* Hf3CN in R-3: PET-OMat-S (machine-learned potential) C44 105.8 GPa, highest Γ-point phonon frequency of the simulation cell 596.2 cm⁻¹
* FeCo2Mn in P4/mmm: MEAM (force field) C44 100.2 GPa, highest Γ-point phonon frequency of the simulation cell 273.8 cm⁻¹, νH 0.350, aggregate compressional wave velocity VP 5.851 km s⁻¹, transverse acoustic velocity vT in polycrystalline form 2.811 km s⁻¹, Debye temperature ΘD from the average sound velocity 417.4 K
* CsLuScCAs in P4mm, superlattice period 1 + 1: PET-OMAD-S (machine-learned potential) C44 1.87 GPa, νH 0.356
* CoPt2Ni2 in R3m: EAM (force field) C44 54.73 GPa, νH 0.365, aggregate compressional wave velocity VP 4.253 km s⁻¹, transverse acoustic velocity vT in polycrystalline form 1.963 km s⁻¹, Debye temperature ΘD from the average sound velocity 284.4 K
* NiAgCu2 in P4/mmm: EAM (force field) C44 47.19 GPa, highest Γ-point phonon frequency of the simulation cell 235.7 cm⁻¹
* Co2NiPtGe2Si2 in Pmm2, superlattice period 1 + 1: PET-OMat-S (machine-learned potential) (remark: doubtful) C44 87.78 GPa, νH 0.349
* KGeSb in P63mc: PET-OMAD-S (machine-learned potential) C44 15.87 GPa, highest Γ-point phonon frequency of the simulation cell 212.3 cm⁻¹, νH 0.258, aggregate compressional wave velocity VP 3.393 km s⁻¹, transverse acoustic velocity vT in polycrystalline form 1.938 km s⁻¹, Debye temperature ΘD from the average sound velocity 203.5 K
* 2H-WSe2 in P63/mmc: PBE+D3(BJ) C44 23.45 GPa, νH 0.191 [experiment: WSe2 (2H, P63/mmc): C44 = 18.6 GPa (few layers, 300 K, Raman spectroscopy with linear chain analysis)]
* In3GaTe2SeS in P3m1, superlattice period 1 + 1: MACE-MPA-0+D3(BJ) (machine-learned potential) C44 6.39 GPa, highest Γ-point phonon frequency of the simulation cell 251.5 cm⁻¹, νH 0.300
* CdAlGaS4 in I-4, superlattice period 1 + 1: SevenNet-0 (machine-learned potential) C44 28.10 GPa, highest Γ-point phonon frequency of the simulation cell 403.8 cm⁻¹, νH 0.266, aggregate compressional wave velocity VP 4.223 km s⁻¹, transverse acoustic velocity vT in polycrystalline form 2.383 km s⁻¹, Debye temperature ΘD from the average sound velocity 275.3 K
* Zr2SO in P-6m2: MACE-MPA-0+D3(BJ) (machine-learned potential) C44 4.65 GPa, νH 0.405
* TaMoW6 in R-3m, 1 + 1 superlattice: PET-OMAD-S (machine-learned potential) C44 107.7 GPa, νH 0.326, aggregate compressional wave velocity VP 4.828 km s⁻¹, transverse acoustic velocity vT in polycrystalline form 2.455 km s⁻¹, Debye temperature ΘD from the average sound velocity 326.1 K
* KSnSb in P63mc: DFT (r2SCAN) C44 14.52 GPa, νH 0.241, aggregate compressional wave velocity VP 3.227 km s⁻¹, transverse acoustic velocity vT in polycrystalline form 1.885 km s⁻¹, Debye temperature ΘD from the average sound velocity 187.1 K
* In2Ga2SSe3 in P3m1: PET-OMat-S+D3(BJ) (machine-learned potential) C44 8.27 GPa
* Ti2PI in P-6m2: PET-OMat-S (machine-learned potential) C44 69.32 GPa, highest Γ-point phonon frequency of the simulation cell 366.1 cm⁻¹, νH 0.218, aggregate compressional wave velocity VP 5.460 km s⁻¹, transverse acoustic velocity vT in polycrystalline form 3.280 km s⁻¹, Debye temperature ΘD from the average sound velocity 405.3 K
* KLaTiRuO6 in P4/mmm, superlattice period 2 + 2: MACE-MPA-0 (machine-learned potential) C44 71.72 GPa, νH 0.313, aggregate compressional wave velocity VP 6.926 km s⁻¹, transverse acoustic velocity vT in polycrystalline form 3.611 km s⁻¹, Debye temperature ΘD from the average sound velocity 518.5 K
* HfZrSn2S6Se2 in P3m1, superlattice period 1 + 1: SevenNet-l3i5+D3(BJ) (machine-learned potential) C44 7.67 GPa
* TaTiNb2C2 in P3m1, superlattice period 1 + 1: PET-OMat-S (machine-learned potential) C44 53.06 GPa, νH 0.320, aggregate compressional wave velocity VP 5.873 km s⁻¹, transverse acoustic velocity vT in polycrystalline form 3.024 km s⁻¹, Debye temperature ΘD from the average sound velocity 418.9 K
* LaAg2 in P6/mmm: PET-OMat-S (machine-learned potential) C44 16.35 GPa, νH 0.373, aggregate compressional wave velocity VP 2.940 km s⁻¹, transverse acoustic velocity vT in polycrystalline form 1.321 km s⁻¹, Debye temperature ΘD from the average sound velocity 151.9 K
* Y3Ge2F in P-4m2: PET-MAD-S 1.6 (machine-learned potential) C44 15.13 GPa, highest Γ-point phonon frequency of the simulation cell 310.2 cm⁻¹
* TaWCN in P3m1, superlattice period 1 + 1: PET-OMat-S (machine-learned potential) C44 68.61 GPa, highest Γ-point phonon frequency of the simulation cell 681.8 cm⁻¹
* TiGaAl2As4 in P-4m2: PET-OMat-S (machine-learned potential) C44 21.11 GPa, highest Γ-point phonon frequency of the simulation cell 361.1 cm⁻¹
* Ta2MoWN4 in P-6m2, superlattice period 1 + 1: PET-OMat-S (machine-learned potential) C44 154.5 GPa, νH 0.280, aggregate compressional wave velocity VP 6.571 km s⁻¹, transverse acoustic velocity vT in polycrystalline form 3.632 km s⁻¹, Debye temperature ΘD from the average sound velocity 548.1 K
* CdHgZn2Te4 in P3m1, superlattice period 1 + 1: Stillinger-Weber (force field) C44 15.00 GPa